First-principles data

HSE06+D3(BJ) gives a neutral hafnium-on-tantalum antisite defect (Hf_Ta) in TaHf2S5Te (P3m1) (36-atom simulation cell, with respect to the elemental phases) (remark: doubtful: it includes the strain energy of another functional's geometry) a formation energy of -2.31 eV.
DFT (r2SCAN) predicts that Bi4PdRh (101) (P4/mmm) (thickness t = 7.7 Å) has a surface energy of 0.53 J/m2.
PET-OMat-S (machine-learned potential) gives I substituting for Cl in Cs2CdSnCl6 (Fm-3m) (1 in 18) a substitution energy of 1.12 eV.
DFT-LDA gives Pb3Ba (0001) (R-3m) (thickness t = 22.6 Å) (remark: doubtful: it includes the strain energy of another functional's geometry) a surface energy of 0.51 J/m2.
DFT (PBEsol) gives ScNa2SbS4 (P2/m) a formation energy of -1.23 eV/atom.
DFT (PBEsol) gives a (100)-oriented slab of Mn2CaNP (with a thickness of about 7 Å, orientation given in the ordered crystal's own axes) a net magnetic moment of 0.62 μB/atom.
hybrid DFT (HSE06) gives GaNi2Mg (110) (P4/mmm) (thickness t = 8.3 Å) a work function of 4.23 eV.
DFT (PBEsol) predicts that Ni3Pt2Co2 (11-20) (R-3m) (thickness t = 5.2 Å) has a density of states within about 0.2 eV of the Fermi level of 1.522 states/eV per atom, a spin polarisation near the Fermi level of -74.02 % and a largest spin moment on one atom of 1.992 μB.
PET-OMAD-S (machine-learned potential) gives Ga3ZnY (100) (I4mm) (thickness t = 12.5 Å) a surface energy of 0.75 J/m2.
DFT (r2SCAN) predicts that Fe2Lu (P6_3/mmc) has a density of states within about 0.4 eV of the Fermi level of 0.841 states/eV per atom, a spin polarisation near the Fermi level of -45.32 % and a largest spin moment on one atom of 2.244 μB. Experiment gives Fe2Lu (Fd-3m) an ordered moment of 1.67 μB (for Fe, polarized neutron scattering).
DFT (r2SCAN) gives Mo2Ta3 (R-3m) a density of states within about 0.4 eV of the Fermi level of 0.733 states/eV per atom.
DFT (PBEsol) predicts that Al3CuAg (P-3m1) has a density of states within about 0.2 eV of the Fermi level of 0.277 states/eV per atom.
rVV10 predicts that an atomically thin sheet of Sb2CrS6 (C2/m) (number of layers: 1) has a work function of 5.80 eV.
BEEF-vdW gives a chlorine-for-selenium substitution (Cl_Se) (6-fold site) in SnNb6Se8 (P-3) (1 out of 16) (remark: doubtful: the average over energy may be far from the value at the Fermi level itself, and can even change the other way) a density of states within about 0.4 eV of the Fermi level of 0.343 states/eV per atom.
vdW-DF-cx predicts that a zirconium-for-tantalum substitution (Zr_Ta) (14-fold site) in Ta2Se (P4/nmm) (1 out of 16) has a density of states within about 0.4 eV of the Fermi level of 0.562 states/eV per atom.
AM05 predicts that Pd10Mn (C2/m) has a net magnetic moment of 0.48 μB/atom.
DFT (PBEsol) gives a neutral O interstitial in YAuSi (Pnma) (24-atom cell) a largest shift of a host atom of 0.275 Å.
DFT (r2SCAN) gives KHBr2 (I4/mcm) a lattice constant a of 7.359 Å, a lattice constant c of 8.171 Å, a density of 3.001 g/cm³, a mean distance to the nearest neighbour of 2.134 Å and a mean distance from K to its 8 nearest neighbours of 3.428 Å.
DFT-LDA predicts that ScTeS2 (P2_1/m) (remark: doubtful: it includes the strain energy of another functional's geometry) has an energy of mixing from ScTe3 and ScS3 in the Cmcm structure of -54.26 meV/atom.
rSCAN gives the (001) surface of VSn (I4/mmm) (7.4 Å film) (remark: doubtful: it includes the strain energy of another functional's geometry) a surface energy of 0.67 J/m2.
HSE12s gives a neutral sulfur-on-selenium antisite defect (S_Se) (site 4 of 4) in VW3S4Se4 (Cm) (supercell of 24 atoms) (remark: doubtful: the cells may be in different spin or electronic states, so their differences needn't come from the stated change) a density of states within about 0.4 eV of the Fermi level of 0.165 states/eV per atom.
hybrid DFT (HSE06) gives a nickel-for-chromium substitution (Ni_Cr) in CrV7 (I4/mmm) (1 out of 4) a density of states within about 0.4 eV of the Fermi level of 1.000 states/eV per atom.
hybrid DFT (HSE06) predicts that a neutral oxygen vacancy defect (Vac_O) in In2Ba3O4S2 (I4/mmm) (33-atom simulation cell, with respect to the elemental phases) (remark: doubtful: it includes the strain energy of another functional's geometry) has a formation energy of 3.05 eV.
hybrid DFT (HSE06) gives a neutral O vacancy (site 1 of 4) in UPb2TeO8 (P21/c) (24-atom cell) a computed widest gap near the Fermi level of 2.599 eV and a computed gap between filled and empty levels of 2.599 eV.